Simulation summary

FePd4 (space group No. 166) by AM05 → D(E) averaged from about 0.4 eV below to about 0.4 eV above EF 1.183 states/eV per atom, spin polarization near the Fermi level -23.24 %, highest spin magnetic moment among all atomic sites 3.041 μ_B
Bi2GeTe4 (space group No. 160) by LDA → volume 30.7 Å³ per atom [measured: Bi2GeTe4 (R-3m): volume 29.61 Å³/atom (diffraction)]